MgBeGe<sub>2</sub>P<sub>4</sub> (I-4), at the lattice parameters of MgBeSn<sub>2</sub>P<sub>4</sub> by HSE06 → theoretical minimum direct energy gap 1.810 eV
scandium orthoniobate (ScNbO<sub>4</sub>) (C2/m), (001) biaxial strain, ε = +2.4% by r2SCAN+D3(BJ)-ATM → theoretical minimum direct energy gap 4.143 eV; vs lab value: unstrained ScNbO4 (monoclinic wolframite-type, P2/c): band gap 4.8 eV (powder, UV-vis diffuse reflectance)
Zn7S2Se3Te2 (R3m) by HSE06 → theoretical minimum direct energy gap 1.284 eV, hole eff. mass (directional harmonic avg.) 0.318 m_e
CaCdO2 (P3121) by HSE06 → theoretical minimum direct energy gap 2.985 eV, Hill-averaged shear modulus G<sub>H</sub> 25.03 GPa, Hill-averaged Young's modulus 68.94 GPa, elastic stiffness constant C<sub>11</sub> 144.0 GPa, elastic stiffness constant C<sub>12</sub> 95.19 GPa, elastic stiffness constant C<sub>13</sub> 60.42 GPa; vs lab value: Cd0.5Ca0.5O (alloy, Fm-3m): optical gap 2.83 eV
CsKAuBi (Ama2) by HSE06 → theoretical minimum direct energy gap 1.421 eV
MgCd<sub>3</sub>Sn<sub>2</sub>O<sub>8</sub> (R-3m) by HISS → theoretical minimum direct energy gap 3.052 eV
MgHgBeS<sub>3</sub> (Imm2), (001) biaxial strain, ε = -1.5% by HSE06 → theoretical minimum direct energy gap 2.559 eV, ΔE vs. the undeformed cell 2.352 meV/atom, mean in-plane stress σ<sub>∥</sub> (positive = tensile) -1.243 GPa
RbCdTlCl<sub>6</sub> (P312), at the lattice parameters of CsCdTlCl<sub>6</sub> by GW (G₀W₀@HSE06) → theoretical minimum direct energy gap 5.321 eV
Cs<sub>2</sub>RbTlCl<sub>4</sub> (I4/mmm), -2% axial strain in the [001] direction by HSE06 → theoretical minimum direct energy gap 4.970 eV, ΔE vs. the undeformed cell 1.650 meV/atom, stress along the uniaxial loading direction (positive for tension) -0.697 GPa
Cs<sub>2</sub>KNaOI<sub>2</sub> (Immm), (001) biaxial strain, ε = +1.2% by r2SCAN → theoretical minimum direct energy gap 1.946 eV
In<sub>4</sub>Se<sub>5</sub>S (Cm), -2.4% axial strain in the [010] direction by r2SCAN+D3(BJ) → theoretical minimum direct energy gap 1.091 eV
Sr2AlBiO6 (I4/m) by HSE06 → theoretical minimum direct energy gap 2.486 eV
AgLiCu<sub>2</sub>Br<sub>4</sub> (I222), at the lattice parameters of KLiCu<sub>2</sub>Br<sub>4</sub> by HSEsol → theoretical minimum direct energy gap 3.212 eV
hexagonal perovskite Ba<sub>5</sub>Ta<sub>4</sub>O<sub>15</sub> by HSE06 → theoretical minimum direct energy gap 4.679 eV
BaAlGaSe<sub>4</sub> (Ama2), +3% axial strain in the [001] direction by HSE06 → theoretical minimum direct energy gap 3.486 eV
Ga<sub>2</sub>AlN<sub>3</sub> (P3m1) by B1WC → theoretical minimum direct energy gap 3.539 eV; vs lab value: Ga2AlN3 (alloy, P63mc): band gap 4.09 eV (film, photoluminescence peak)
ScAlN<sub>2</sub> (P4/nmm) by M06-SX → theoretical minimum direct energy gap 1.604 eV
BaBi2O4 (Cmcm) by GW (G₀W₀@r2SCAN) → theoretical minimum direct energy gap 2.078 eV
lithium metatantalate (LiTaO<sub>3</sub>) (Pm-3m) by HSE06 → theoretical minimum direct energy gap 4.637 eV; vs lab value: LiTaO3 (R3c): smallest direct gap 4.9 eV (298 K)
BeMg<sub>3</sub>Te<sub>3</sub>S (Cm) by HSE06 → theoretical minimum direct energy gap 2.864 eV
Pb<sub>5</sub>HgSe<sub>3</sub>Te<sub>3</sub> (P3m1) by HSE06 → theoretical minimum direct energy gap 1.035 eV
SnSb<sub>2</sub>Te<sub>4</sub> (R-3m), (0001) in-plane biaxial strain of +2.4%, no out-of-plane cell relaxation by HSE06 → theoretical minimum direct energy gap 0.622 eV
Mg3AsBr3 (Pm) by HSE06 → theoretical minimum direct energy gap 2.422 eV
Ga2AlIn2Sb5 (R3m) by r2SCAN (remark: doubtful: the gap is so narrow that the bands may be crossed or inverted) → theoretical minimum direct energy gap 0.128 eV
Cs<sub>2</sub>AcLaSe<sub>4</sub> (P2/m) by DSH → theoretical minimum direct energy gap 3.826 eV
tin monocarbide (SnC) (P6<sub>3</sub>mc) by HSE06 → theoretical minimum direct energy gap 1.698 eV
tetrafluorogermane (GeF<sub>4</sub>) (I-43m) by DD-RSH-CAM → theoretical minimum direct energy gap 14.10 eV
MgZnS<sub>2</sub> (I-42d) by vdW-DF-cx → theoretical minimum direct energy gap 2.742 eV
silicon(IV) selenide (SiSe<sub>2</sub>) (I-42d), under an applied pressure of 3 GPa by HSE06 → theoretical minimum direct energy gap 2.986 eV
K<sub>2</sub>TlAsF<sub>6</sub> (R3) by HSE06 → theoretical minimum direct energy gap 5.745 eV
Ba2AgSbO6 (I4/m) by HISS → theoretical minimum direct energy gap 2.920 eV
Al<sub>3</sub>BN<sub>2</sub>P<sub>2</sub> (P-4m2), under an applied pressure of 8 GPa by rMGGAC → theoretical minimum direct energy gap 0.949 eV